Calculations on Re$_2$SSe$_3$ in P3m1, trigonal with PBE+D3(BJ) yield a mean atomic volume of 18 Å³/atom.
With PBEsol, we obtain for Cd$_2$HgSe$_3$ in I$\bar{4}$m2, tetragonal a mean atomic volume of 29 Å³/atom.
With LDA, we obtain for VZn$_3$ in Pm$\bar{3}$m, cubic (biaxial ε$_∥$ = -3%, (001) plane) a mean atomic volume of 12 Å³/atom. Experimentally, unstrained VZn3 (Pm-3m) has a volume of 14.24 Å³/atom (diffraction).
Calculations on CdHg$_3$STe$_3$ in Pmm2, orthorhombic (under uniaxial strain of +2.25% in the [100] direction) with r2SCAN yield a mean atomic volume of 33 Å³/atom.
With PET-OMat-S (machine-learned potential), we obtain for TiV$_2$ in Fd$\bar{3}$m, cubic (under uniaxial strain of +1.5% in the [111] direction) a mean atomic volume of 15 Å³/atom.
With PET-OMat-S (machine-learned potential), we obtain for PdNi$_3$GeSi in Pmma, orthorhombic a mean atomic volume of 13 Å³/atom.
Calculations on MgSnAs2 in R3m with PBE+D3(BJ) yield a mean atomic volume of 27 Å³/atom.
Calculations on trigonal Te in P3121 (+2% biaxial strain in the (0001) plane) with PET-OMat-S (machine-learned potential) yield a mean atomic volume of 36 Å³/atom. Experimentally, unstrained Te (P3121) has a volume of 33.99 Å³/atom (diffraction).
Calculations on TaSbO$_5$ in Amm2, orthorhombic with PBE yield a mean atomic volume of 14 Å³/atom.
With PBE, we obtain for K2TiMoO6 in P4/mmm a mean atomic volume of 12 Å³/atom.
Calculations on MgPbS$_2$ in Pmmn, orthorhombic (under uniaxial strain of -2% in the [100] direction) with MACE-MPA-0 (machine-learned potential) yield a mean atomic volume of 22 Å³/atom.
Calculations on WSeS in P$\bar{6}$m2, hexagonal (under uniaxial strain of -1.5% in the [11$\bar{2}$0] direction) with SevenNet-0+D3(BJ) (machine-learned potential) yield a mean atomic volume of 19 Å³/atom.
With CHGNet 0.3.0+D3(BJ) (machine-learned potential), we obtain for Co$_2$GeSi in P2$_1$, monoclinic (under uniaxial strain of +2% in the [100] direction) a mean atomic volume of 11 Å³/atom.
With PET-OMat-S+D3(BJ) (machine-learned potential), we obtain for Ba$_2$TiSnO$_6$ in P4/mmm, tetragonal a mean atomic volume of 14 Å³/atom.
With PET-OMAD-S (machine-learned potential), we obtain for Ge$_2$SeTe in R$\bar{3}$m, rhombohedral (at a pressure of 0.5 GPa) a mean atomic volume of 23 Å³/atom.
Calculations on SnGeSi$_2$O$_8$ in C2, monoclinic (under uniaxial strain of -1% in the [100] direction) with rigid-ion Morse (force field) yield a mean atomic volume of 19 Å³/atom.
With r2SCAN, we obtain for sulvanite-type Cu$_3$TaSe$_4$ (under uniaxial strain of +0.8% in the [111] direction) a mean atomic volume of 23 Å³/atom.
With MACE-MPA-0 (machine-learned potential), we obtain for NbWSi4 in P21/m (+1.2% biaxial strain in the (001) plane) a mean atomic volume of 14 Å³/atom.
With r2SCAN, we obtain for TlSbSe$_2$ in R$\bar{3}$m, rhombohedral a mean atomic volume of 29 Å³/atom. Experiment gives TlSbSe2 (Cmmm) a volume of 28.21 Å³/atom (diffraction).
Calculations on Nb5C2Ge2Sn in R3m with r2SCAN yield a mean atomic volume of 18 Å³/atom.
With SevenNet-l3i5 (machine-learned potential), we obtain for the indium gallium aluminum oxide InGaAl2O6 in R3, rhombohedral (+1.2% [0001] uniaxial strain) a mean atomic volume of 10 Å³/atom.
With PET-OMat-S (machine-learned potential), we obtain for KLiNb$_2$O$_6$ in R3m, rhombohedral (biaxial ε$_∥$ = +0.8%, (0001) plane) a mean atomic volume of 18 Å³/atom.
With LDA, we obtain for 1T-ZrSe2 in P-3m1 a mean atomic volume of 23 Å³/atom.
Calculations on Pb$_2$ScNbO$_6$ in Pmm2, orthorhombic with SevenNet-0 (machine-learned potential) yield a mean atomic volume of 15 Å³/atom.